Computed values

CrMoF7 [C2221] by r2SCAN+U+rVV10 → calculated density 4.35 g cm⁻³, signed distance to the hull of all other phases (positive above) 33 meV per atom
Zn2OTe [I-42d] by r2SCAN+rVV10 → heat of formation -0.92 eV atom⁻¹
La3ScS6 [Pmc21], treated as non-magnetic by r2SCAN+rVV10 → heat of formation -2.46 eV atom⁻¹
Bi2O3 [P-1], treated as non-magnetic by r2SCAN+rVV10 → mean atomic volume 16.3 Å3/atom [experiment: Bi2O3 (P-421c): volume = 16.91 Å³/atom (diffraction)]